Calculated properties

With HSE06, we obtain for Na2BiFeO4 (space group P2/m) a magnetization M of 0.00 μB/atom. With LDA, we obtain for B3N2P (space group Fmm2) a cell volume per atom of 11.2 Å^3/atom. With r2SCAN+D3(BJ), we obtain for CaCuAuSn2 (space group P1) (remark: doubtful: it includes the strain energy of another functional's geometry) an energy relative to the ordered P2/c structure of 2.173 meV/atom. With PBEsol, we obtain for Mn3Si (space group Pm-3m) (on the lattice of Mn3Ge) a calculated band gap of 0.00 eV. As measured, unstrained Mn3Si (Fm-3m) has a band gap of 0 eV (a metal, no gap).